crystal & symmetry & case & theory & remark & result & experimental value \\
\hline
ordered Nb$_{0.25}$Ta$_{0.75}$O$_2$ & P2/m, #10 & - & DFT-PBE & - & mean distance from Ta to its 6 nearest neighbours 2.057 Å & - \\
Ge3Si5 & C2/c & neutral Ge-on-Si antisite (site 3 of 3), 32-atom cell, Si-rich & PET-OMat-S (machine-learned potential) & - & formation energy -0.01 eV & - \\
(100) D022 VPd$_3$ surface & I4/mmm, #139 & t$_{film}$ = 7.6 Å & MEAM (force field) & - & surface energy 2.18 J/m2 & - \\
Cl1 Cu3 S3 Te1 & R3m, #160 & - & AM05 & - & formation energy -0.16 eV/atom & - \\
antifluorite Na$_2$Te & - & - & HSE06@PBE & - & theoretical smallest direct gap 2.844 eV & - \\
Ba$_2$ZrPbO$_6$ (barium zirconium lead oxide) & P4/mmm, #123 & - & DFT-PBE & - & electron effective mass 0.18 m_e & - \\
TaMoCN & P3m1 & (11-20) surface, 4.4 Å film & revPBE & doubtful: it includes the strain energy of another functional's geometry & surface energy 2.54 J/m2 & - \\
(0001) hexagonal close-packed Ni surface & - & t$_{film}$ = 22.1 Å & MACE-MPA-0 (machine-learned potential) & - & surface energy 2.56 J/m2 & Ni (Fm-3m): mean surface energy = 2.28 J/m² (solid-vapor surface) \\
ordered Sr$_{0.5}$Ca$_{0.5}$TiO$_3$ & I$\bar{4}$2m, #121 & - & DFT-HSE06 & doubtful: it includes the strain energy of another functional's geometry & energy of mixing from SrTiO3 and CaTiO3 in the I4/mcm structure 7.802 meV/atom & - \\
PtCoO2 & R-3m & (11-20) surface, 7.0 Å film & DFT-PBEsol & - & work function 4.61 eV & - \\
Ga3AlP2As2 & Cm & - & PET-OMat-S+D3(BJ) (machine-learned potential) & - & formation energy -0.38 eV/atom & - \\
(11$\bar{2}$0) ordered Sn$_{0.5}$Ge$_{0.5}$S$_{0.5}$Te$_{0.5}$ surface & R3m, #160 & t$_{film}$ = 8.3 Å & DFT-PBE & doubtful: it includes the strain energy of another functional's geometry & surface energy 0.14 J/m2 & - \\
(10$\bar{1}$0) delta′-NbN surface & P6$_3$/mmc, #194 & t$_{film}$ = 10.3 Å & DFT-PBEsol & - & density of states within about 0.2 eV of the Fermi level 0.537 states/eV per atom & - \\
(110) B2 AlFe surface & - & t$_{film}$ = 6.0 Å & DFT (LDA) & - & density of states within about 0.2 eV of the Fermi level 1.311 states/eV per atom; spin polarisation near the Fermi level -64.48 %; largest spin moment on one atom 1.523 μB & - \\
KAuS (potassium gold sulfide) & Cmcm, #63 & (100) facet, t$_{film}$ = 15.7 Å & HSE06@PBE & - & theoretical smallest direct gap 2.963 eV & - \\
Na2BiSbO4 & C2 & (100) surface, 5.9 Å film & PBE+D3 & doubtful: it includes the strain energy of another functional's geometry & surface energy 0.64 J/m2 & - \\
ordered YTa$_{0.5}$Nb$_{0.5}$O$_4$ & P2, #3 & - & MACE-MPA-0 (machine-learned potential) & - & shear modulus (Hill average) 61.57 GPa; Young's modulus (Hill average) 160.8 GPa; highest zone-centre vibration of the computed cell 766.2 cm⁻¹; energy of mixing from YTaO4 and YNbO4 in the P2/c structure 0.511 meV/atom; Poisson's ratio (Hill average) 0.306; longitudinal speed of sound in a polycrystal 5.907 km/s & - \\
Cd1 H2 O2 & - & neutral O vacancy in a sheet, 35-atom supercell, referenced to the pure elements & DFT (LDA) & doubtful: it includes the strain energy of another functional's geometry & formation energy 3.50 eV & - \\
Y$_4$Ti$_3$SnO$_{14}$ (yttrium titanium tin oxide) & R$\bar{3}$m, #166 & - & DFT (LDA) & doubtful & hole mass (harmonic mean over directions) 1.103 m_e & - \\
HfZr & - & (11-20) film, about 10 Å thick, with Fe for the outermost Hf & DFT-PBE & - & theoretical band gap 0.00 eV & - \\
Ge2 Hf1 O16 Si1 Sn4 & Fmmm, #69 & neutral Sn vacancy (site 2 of 2), 24-atom supercell, referenced to the pure elements & PET-OMat-S+D3(BJ) (machine-learned potential) & - & formation energy 11.55 eV & - \\
S1 Se3 Ta1 W1 & P3m1, #156 & vanadium atom occupying a Ta lattice site, 1/4 substitution & r²SCAN+D3(BJ)-ATM & - & density of states within about 0.4 eV of the Fermi level 0.229 states/eV per atom; spin polarisation near the Fermi level 2.45 %; net spin moment of the cell 2.109 μB; largest spin moment on one atom 1.352 μB & - \\
Te-I & - & - & r²SCAN+D3(BJ) & - & lattice constant a 4.465 Å; lattice constant c 5.939 Å & a = 4.456, c = 5.927 Å (A8, 298 K) \\
InGaO2 & - & sheet & DFT-r2SCAN & - & density of states within about 0.4 eV of the Fermi level 0.106 states/eV per atom & - \\
PtNiSi$_2$ (platinum nickel silicide) & P4mm, #99 & (110) facet, t$_{film}$ = 6.9 Å & DFT-r2SCAN & doubtful & work function 5.00 eV & - \\
ordered AlAs$_{0.75}$P$_{0.25}$ & Pm, #6 & - & DFT-PBE & - & bulk modulus 64 GPa & - \\
Mg$_5$Zn$_2$O$_7$ (magnesium zinc oxide) & C2/m, #12 & (001) facet, t$_{film}$ = 13.2 Å & PBE+D3 & - & ionization potential 4.37 eV & - \\
ordered Hf$_{0.5}$Ti$_{0.5}$S$_3$ & Pm, #6 & - & PBE+D3(BJ) & - & volume 18.9 Å³/atom & - \\
ordered Ba$_{0.5}$Sr$_{0.25}$Ca$_{0.25}$TiO$_3$ & I4/mmm, #139 & - & BLYP & doubtful & electron effective mass 0.64 m_e & - \\
ordered GeS$_{0.25}$Te$_{0.75}$ & Pm, #6 & neutral Ge vacancy (next to 1 S and 5 Te), 32-atom supercell, referenced to the pure elements & DFT-r2SCAN & - & formation energy 0.36 eV & - \\
Hf1 S1 Se1 & P3m1, #156 & - & PBE+D3(BJ) & - & lattice constant a 3.660 Å; lattice constant c 5.912 Å; density 7.009 g/cm³; mean distance to the nearest neighbour 2.583 Å; mean spacing of the layers 5.912 Å & - \\
ScPb$_2$NbO$_6$ (scandium lead niobium oxide) & Amm2, #38 & neutral Pb vacancy, 30-atom simulation cell & DFT-PBE & - & theoretical widest gap near the Fermi level 1.733 eV; theoretical gap between filled and empty levels 0.576 eV & undoped ScPb2NbO6 (alloy, Pm-3m): band gap = 3.2 eV (optical absorption edge) \\